{"compound": "silver nickel oxide (AgNiO2)", "space_group": "P63/mmc", "method": "GGA-PBE", "density [g/cm³]": 7.045, "mean distance to the nearest neighbour [Å]": 2.002, "lattice constant a [Å]": 2.962, "lattice constant c [Å]": 24.63, "mean distance from the Ni site to its 6 nearest neighbours [Å]": 1.966}
{"compound": "In2N5Sc2Y", "space_group": "Imm2", "method": "GGA-PBEsol", "density [g/cm³]": 6.405, "mean distance to the nearest neighbour [Å]": 2.276, "lattice constant a [Å]": 3.274, "lattice constant b [Å]": 4.660, "lattice constant c [Å]": 16.26, "mean distance from the Y site to its 6 nearest neighbours [Å]": 2.348}
{"compound": "ordered In0.5Ga0.5P0.5Sb0.5", "space_group": "Pmm2", "method": "GGA-PBEsol", "density [g/cm³]": 5.216, "mean distance to the nearest neighbour [Å]": 2.519, "lattice constant a [Å]": 4.186, "lattice constant b [Å]": 4.251, "lattice constant c [Å]": 6.034, "mean distance from the P site to its 4 nearest neighbours [Å]": 2.507}
{"compound": "Hg3Ni4Si3", "space_group": "Pm", "method": "GGA-PBEsol", "density [g/cm³]": 10.34, "mean distance to the nearest neighbour [Å]": 2.403, "lattice constant b [Å]": 3.882, "lattice constant c [Å]": 6.826, "β of the conventional cell [°]": 90.74, "mean distance from the Hg site to its 11 nearest neighbours [Å]": 2.854}
{"compound": "MoW3S2Se6", "space_group": "Pm", "method": "PBE+D3(BJ)", "density [g/cm³]": 8.572, "mean distance to the nearest neighbour [Å]": 2.490, "lattice constant a [Å]": 5.619, "lattice constant b [Å]": 3.244, "lattice constant c [Å]": 12.60, "β of the conventional cell [°]": 90.01}
{"compound": "hcp nickel", "space_group": "P63/mmc", "method": "GGA-PBEsol", "density [g/cm³]": 9.364, "mean distance to the nearest neighbour [Å]": 2.445, "lattice constant a [Å]": 2.445, "lattice constant c [Å]": 4.021, "shortest distance from Ni to another atom [Å]": 2.445, "measured": "a = 2.5, c = 4.09 Å (α, hcp); Ni (cubic, Fm-3m): density 8.9 g/cm³ (293 K)"}
{"compound": "C2IrY", "space_group": "Amm2", "method": "GGA-PBE", "density [g/cm³]": 9.245, "mean distance to the nearest neighbour [Å]": 1.878, "lattice constant a [Å]": 3.603, "lattice constant b [Å]": 4.636, "lattice constant c [Å]": 6.563, "mean distance from the Ir site to its 4 nearest neighbours [Å]": 2.099}
{"compound": "MgHf2O5", "space_group": "Cmcm", "method": "GGA-PBE", "density [g/cm³]": 7.047, "mean distance to the nearest neighbour [Å]": 2.031, "lattice constant a [Å]": 3.987, "lattice constant b [Å]": 10.38, "lattice constant c [Å]": 10.50, "mean distance from the Hf site to its 6 nearest neighbours [Å]": 2.106}
{"compound": "HfMoS4", "space_group": "P-6m2", "method": "r2SCAN+D3(BJ)", "density [g/cm³]": 5.625, "mean distance to the nearest neighbour [Å]": 2.475, "lattice constant a [Å]": 3.343, "lattice constant c [Å]": 12.28, "mean distance from the Hf site to its 6 nearest neighbours [Å]": 2.504}
{"compound": "AlGaO3", "space_group": "R3c", "method": "LDA", "density [g/cm³]": 5.438, "mean distance to the nearest neighbour [Å]": 1.866, "lattice constant a [Å]": 4.840, "lattice constant c [Å]": 13.07, "mean distance from the Ga site to its 6 nearest neighbours [Å]": 1.983}
{"compound": "HgIr3N", "space_group": "Pm-3m", "method": "GGA-PBE", "density [g/cm³]": 18.27, "mean distance to the nearest neighbour [Å]": 2.252, "lattice constant a [Å]": 4.159, "mean distance from the Hg site to its 12 nearest neighbours [Å]": 2.941}
{"compound": "MoSnTe4", "space_group": "P-6m2", "method": "rev-vdW-DF2", "density [g/cm³]": 7.173, "mean distance to the nearest neighbour [Å]": 2.917, "lattice constant a [Å]": 3.609, "lattice constant c [Å]": 14.88, "mean distance from the Te site to its 3 nearest neighbours [Å]": 2.917}
{"compound": "CoPt7Si8", "space_group": "Pm", "method": "GGA-PBE", "density [g/cm³]": 11.50, "mean distance to the nearest neighbour [Å]": 2.394, "lattice constant a [Å]": 5.554, "lattice constant b [Å]": 7.179, "lattice constant c [Å]": 5.971, "β of the conventional cell [°]": 90.33}
{"compound": "rock salt zirconium(III) nitride", "method": "GGA-PBEsol", "density [g/cm³]": 7.399, "lattice constant a [Å]": 4.554, "measured": "density 7.35 g/cm³ (theoretical full density), a = 4.57 Å"}
{"compound": "Cu", "space_group": "Fm-3m", "method": "LDA", "density [g/cm³]": 9.617, "mean distance to the nearest neighbour [Å]": 2.494, "lattice constant a [Å]": 3.527, "shortest distance from Cu to another atom [Å]": 2.494, "measured": "density 8.96 g/cm³ (fc cubic, 293 K), a = 3.62 Å (fcc, 300 K)"}
{"compound": "C2O6Sn", "space_group": "C222", "method": "GGA-PBE", "density [g/cm³]": 3.588, "mean distance to the nearest neighbour [Å]": 1.448, "lattice constant a [Å]": 4.473, "lattice constant b [Å]": 8.925, "lattice constant c [Å]": 5.535, "mean distance from the C site to its 4 nearest neighbours [Å]": 1.398}